{"formula": "Li3Sb", "sg": "Fm-3m, no. 225", "xc": "rev-vdW-DF2", "atomic volume [Å³ per atom]": 17.7, "measured": "volume 17.75 Å³/atom (diffraction)"}
{"formula": "IrAu", "sg": "Pm-3m, no. 221", "xc": "DFT (PBEsol)", "atomic volume [Å³ per atom]": 15.5}
{"formula": "Hf2TiSi3", "sg": "P-3m1", "xc": "DFT (PBE)", "atomic volume [Å³ per atom]": 18.2}
{"formula": "A15 Nb3Ga", "sg": "Pm-3n", "xc": "DFT (r2SCAN)", "atomic volume [Å³ per atom]": 17.2, "measured": "volume 17.21 Å³/atom (diffraction)"}
{"formula": "half-Heusler HfNiSn", "sg": "F-43m", "xc": "DFT (r2SCAN)", "atomic volume [Å³ per atom]": 18.6, "measured": "volume 18.77 Å³/atom (diffraction)"}
{"formula": "Si2N2O", "sg": "Cmc2_1, no. 36", "case": "uniaxial [010] strain of +1%", "xc": "PET-OMat-S (machine-learned potential)", "atomic volume [Å³ per atom]": 12.2, "measured": "unstrained Si2N2O (Cmc21): volume 11.82 Å³/atom (diffraction)"}
{"formula": "blue gold (AuIn2)", "xc": "PBEsol+D3(BJ)", "atomic volume [Å³ per atom]": 22.2, "measured": "volume 22.91 Å³/atom (diffraction)"}
{"formula": "NiAs-type ScTe", "case": "uniaxial [0001] strain of +1.2%", "xc": "MACE-MPA-0 (machine-learned potential)", "atomic volume [Å³ per atom]": 25.6}
{"formula": "ZrTiSi", "sg": "R3m, no. 160", "xc": "DFT-LDA", "atomic volume [Å³ per atom]": 18.5}
{"formula": "Be", "sg": "P6_3/mmc, no. 194", "xc": "DFT (PBEsol)", "atomic volume [Å³ per atom]": 7.8, "measured": "volume 8.11 Å³/atom (diffraction)"}
{"formula": "MgZn2O3", "sg": "I4/mmm, no. 139", "case": "uniaxial [001] strain of -2.25%", "xc": "PET-OMat-S (machine-learned potential)", "atomic volume [Å³ per atom]": 10.0}
{"formula": "NaH", "sg": "Fm-3m", "xc": "DFT (PBE)", "atomic volume [Å³ per atom]": 14.3, "measured": "volume 14.53 Å³/atom (diffraction)"}
{"formula": "wurtzite MgTe", "sg": "P6_3mc, no. 186", "xc": "DFT (PBEsol)", "atomic volume [Å³ per atom]": 33.4, "measured": "volume 32.42 Å³/atom (diffraction)"}
{"formula": "MgCNi3", "sg": "Pm-3m, no. 221", "case": "+2% (001) biaxial strain", "xc": "DFT (PBEsol)", "atomic volume [Å³ per atom]": 11.0}
{"formula": "ZrTaC2", "sg": "P4/mmm, no. 123", "case": "1/1 SL", "xc": "DFT (PBEsol)", "atomic volume [Å³ per atom]": 11.7}
{"formula": "SrZn2As2", "sg": "P-3m1, no. 164", "xc": "DFT (PBEsol)", "atomic volume [Å³ per atom]": 21.9}
{"formula": "Mg4Rh3Au", "sg": "Im-3m, no. 229", "xc": "DFT-LDA", "atomic volume [Å³ per atom]": 14.7}
{"formula": "Ti2RuAl", "sg": "P4/mmm, no. 123", "xc": "DFT (r2SCAN)", "atomic volume [Å³ per atom]": 15.1}
{"formula": "zinc-blende InP", "sg": "F-43m", "case": "-1% biaxial strain in the (110) plane", "xc": "Vashishta (force field)", "atomic volume [Å³ per atom]": 25.0, "measured": "unstrained InP (F-43m): volume 25.41 Å³/atom (diffraction)"}
{"formula": "rutile-type IrO2", "xc": "DFT-LDA", "atomic volume [Å³ per atom]": 10.2, "measured": "volume 10.68 Å³/atom (diffraction)"}
{"formula": "B2 NiAl", "sg": "Pm-3m", "xc": "DFT-LDA", "atomic volume [Å³ per atom]": 11.4, "measured": "volume 11.96 Å³/atom (diffraction)"}
{"formula": "ordered Mg0.75Zn0.25O", "sg": "Cm, no. 8", "xc": "DFT (PBEsol)", "atomic volume [Å³ per atom]": 11.9}
{"formula": "PbSb2O6", "sg": "P-31m", "case": "+2% biaxial strain in the (0001) plane", "xc": "PET-MAD-S 1.6 (machine-learned potential)", "atomic volume [Å³ per atom]": 15.1, "measured": "unstrained PbSb2O6 (P-31m): volume 14.54 Å³/atom (diffraction)"}
{"formula": "2H-Si", "case": "uniaxial [11-20] strain of +1%", "xc": "MS2", "atomic volume [Å³ per atom]": 20.2, "measured": "unstrained Si (Fd-3m): volume 20.02 Å³/atom (300 K, diffraction)"}
{"formula": "sulvanite-type Cu3NbTe4", "xc": "DFT (PBEsol)", "atomic volume [Å³ per atom]": 25.2}
{"formula": "ordered Ga0.5Al0.5Sb", "sg": "P-4m2, no. 115", "case": "at p = 6 GPa", "xc": "PET-OMAD-S+D3(BJ) (machine-learned potential)", "atomic volume [Å³ per atom]": 25.5}
{"formula": "B2 Mo0.5W0.5", "xc": "rev-vdW-DF2", "atomic volume [Å³ per atom]": 15.9}
{"formula": "TiSiC2", "sg": "R3m, no. 160", "xc": "WC", "atomic volume [Å³ per atom]": 11.6}
{"formula": "cubic BAs", "sg": "F-43m", "case": "-1.2% biaxial strain in the (001) plane", "xc": "DFT (r2SCAN)", "atomic volume [Å³ per atom]": 13.4, "measured": "unstrained BAs (F-43m): volume 13.63 Å³/atom (diffraction)"}
{"formula": "Ga2NP", "sg": "P3m1", "xc": "DFT (PBEsol)", "atomic volume [Å³ per atom]": 15.5}
{"formula": "TiMoN2", "sg": "Imm2, no. 44", "case": "-1.6% (001) biaxial strain", "xc": "DFT (PBEsol)", "atomic volume [Å³ per atom]": 9.4}
{"formula": "NaI", "sg": "Fm-3m, no. 225", "xc": "DFT-LDA", "atomic volume [Å³ per atom]": 30.5, "measured": "volume 33.90 Å³/atom (diffraction)"}